DFT results

* CdI2-type SnSe2: SCAN0 calculated minimum direct band gap 2.781 eV; vs experimental value: smallest direct gap = 1.62 eV (CdI2 type (C6), direct transition, optical absorption)
* NiSc2Sb (Amm2, No. 38): PBEsol bulk modulus B_0 97 GPa
* Ni2LuB2C (I4/mmm, No. 139), +1% uniaxial strain along [001]: PBEsol calculated bandgap energy 0.00 eV; vs experimental value: unstrained Ni2LuB2C (I4/mmm): band gap = 0 eV (a metal, no gap)
* FeB-type HfB (Pnma): r2SCAN density of states N(E) averaged over approximately E_F ± 0.2 eV 0.385 states/eV per atom, Hill-averaged shear modulus G_H 177.1 GPa, Hill-averaged Young's modulus 413.6 GPa, VRH Poisson's ratio 0.168, longitudinal sound velocity v_l (polycrystalline) 6.027 km/s, polycrystalline transverse sound velocity 3.808 km/s